DFT results

Formula & Space group & System & Functional & Remark & Result & observed \\
\hline
GaB$_3$SbAs$_3$ & R3m & - & HSE03 & doubtful: the step to a band edge, which was taken from another method's bands, may not hold here & calculated smallest direct gap 0.316 eV & - \\
CSi$_3$ & Imm2 & - & MS2 & - & density of states within about 0.2 eV of the Fermi level 0.115 states/eV per atom & - \\
NiCuO$_4$ & - & sheet, biaxially strained in plane by +3% & PBEsol & - & density of states within about 0.2 eV of the Fermi level 0.515 states/eV per atom; spin polarisation near the Fermi level 52.06 %; largest spin moment on one atom 0.258 μB; energy relative to the unstrained cell 16.83 meV/atom; mean in-plane stress, positive in tension 3.881 N/m & - \\
BiTeCl & P6$_3$mc & +1.5% axial strain along [0001] at fixed cross-section & HSEsol & - & calculated smallest direct gap 1.807 eV & unstrained BiTeCl (polar hexagonal layered, P63mc): band gap 0.7 eV (optical spectroscopy) \\
InCuAsCl & I2$_1$2$_1$2$_1$ & (100) biaxial strain, ε = +1% & LDA & - & volume 23.6 Å³/atom & - \\
Sc2RuFeO6 & Pmm2 & - & PBE & doubtful & formation energy -1.85 eV/atom & - \\
Cd6Se5Te & Cm & -1.6% biaxial strain in the (100) plane & bond-order (force field) & - & volume 28.0 Å³/atom & - \\
GeSi$_5$N$_8$ & Pm & uniaxial strain ∥ [100]: -1% & PBE & - & volume 10.9 Å³/atom & - \\
Co & Im-3m & - & r2SCAN & doubtful: the cell is unstable against strain in DFT & shear modulus (Hill average) 100.3 GPa; Young's modulus (Hill average) 258.5 GPa; elastic constant C11 275.0 GPa; elastic constant C12 167.3 GPa; elastic constant C44 152.1 GPa; Poisson's ratio (Hill average) 0.288 & Co (P63/mmc): shear modulus 76.3 GPa; Co (fcc + hcp): Poisson's ratio 0.32 (polycrystal, cast, mixed 33% fcc and 67% hcp); Co (hcp, P63/mmc): Young's modulus 207 GPa \\
CrHgSbO$_4$ & Pnma & - & r2SCAN & - & magnetic moment 0.00 μB/atom & - \\
perovskite MnRbF$_3$ & - & - & LAK & - & largest spin moment on one atom 4.582 μB & - \\
ZnMgO$_2$ & R$\bar{3}$m & - & PBE+D3 & - & calculated smallest direct gap 2.636 eV & ZnMgO2 (alloy, P63mc): band gap 4.5 eV (film) \\
GeSiO4 & Cmmm & - & LDA & - & static dielectric constant 11.8 & - \\
PbNiPd & P4/nmm & using the PdNiGe cell parameters & PBEsol & - & mean distance to the nearest neighbour 2.477 Å; mean distance from the Pb site to its 9 nearest neighbours 2.507 Å & - \\
AlGaN$_2$ & P4/mmm & under biaxial strain of +1.6% in the (001) plane, other dimensions fixed & LDA & - & energy relative to the unstrained cell 7.928 meV/atom; mean in-plane stress, positive in tension 8.707 GPa & - \\
TaTiC & P3m1 & - & PBE & without LO-TO splitting & highest zone-center phonon 622 cm-1 & - \\
macedonite (TiPbO$_3$) & - & (100) biaxial strain, ε = -0.75% & WC & without LO-TO splitting & highest zone-center phonon 582 cm-1 & unstrained TiPbO3 (tetragonal perovskite, P4mm): highest zone-centre phonon 626.8 cm⁻¹ (ceramic, 300 K, unpolarised Raman) \\
Zn$_2$SSe & P3m1 & - & PBE & - & bulk modulus 63 GPa & - \\
ScTaO4 & Pnc2 & -1.6% uniaxial strain along [001] & r2SCAN & - & calculated band gap 4.14 eV & - \\
BaMgSe2 & R-3m & at 6 GPa & HSE06@PBE & - & calculated smallest direct gap 3.137 eV & - \\
MoZrH & Amm2 & - & PET-OMat-S (machine-learned potential) & - & bulk modulus 149 GPa & - \\
Al$_4$N$_3$F$_3$ & C2 & (001) biaxial strain, ε = -2% & PBE & - & longest distance from Al to its first shell of neighbours 2.077 Å; strain normal to the (001) plane 1.159 % & - \\
ReMo$_3$S$_7$Se & P3m1 & (0001) biaxial strain, ε = -1% & PBE+D3(BJ) & - & density of states within about 0.4 eV of the Fermi level 0.268 states/eV per atom; largest spin moment on one atom 0.051 μB; energy relative to the unstrained cell 2.527 meV/atom; mean in-plane stress, positive in tension -1.891 GPa; spin polarisation near the Fermi level 4.94 % & - \\
BaSi & Cmcm & - & PBE+D3(BJ)+SOC & - & density of states within about 0.2 eV of the Fermi level 0.319 states/eV per atom & - \\
zinc-blende ZnS & F-43m & +2% uniaxial strain along [111] & HSE06@PBE & - & calculated smallest direct gap 3.282 eV & unstrained ZnS (zinc blende, F-43m): band gap 3.68 eV (direct, bulk) \\
TiZrO$_4$ & C2/m & uniaxial strain ∥ [010]: +1.6% & PBEsol & - & lattice constant a 12.63 Å; lattice constant b 3.929 Å; lattice constant c 6.751 Å; density 4.206 g/cm³; mean distance to the nearest neighbour 1.912 Å; shortest distance from O to its first shell of neighbours 1.758 Å & unstrained TiZrO4 (orthorhombic, Pbcn): density 5.15 g/cm³ (theoretical density from unit cell) \\
Al$_5$Cu$_5$Ru$_2$ & R3 & (0001) biaxial strain, ε = -2% & PBE & - & lattice constant a 4.591 Å; lattice constant c 26.15 Å; density 6.834 g/cm³; mean distance to the nearest neighbour 2.536 Å; shortest distance from Ru to its first shell of neighbours 2.505 Å; longest distance from Ru to its first shell of neighbours 2.813 Å & - \\
CuAu-type GaInAs$_2$ & - & - & vdW-DF & doubtful & shear modulus (Hill average) 27.16 GPa; Young's modulus (Hill average) 68.20 GPa; elastic constant C11 85.25 GPa; elastic constant C12 19.13 GPa; elastic constant C13 33.72 GPa; elastic constant C33 74.92 GPa & - \\
BaAlGeH & P3m1 & - & PBE & - & volume 21.8 Å³/atom & volume 21.32 Å³/atom (300 K, diffraction) \\
SnZrPb$_2$O$_6$ & Pmm2 & - & PBE & - & electron effective mass 0.45 m_e & - \\
ZnPbSe$_2$ & R$\bar{3}$m & (0001) biaxial strain, ε = -2.4% & revPBE+D3(BJ) & - & energy relative to the unstrained cell 8.034 meV/atom; mean in-plane stress, positive in tension -2.422 GPa & - \\
Cu$_7$Ag$_2$Pd$_3$ & P$\bar{4}$m2 & - & PBEsol & - & formation energy -0.05 eV/atom & - \\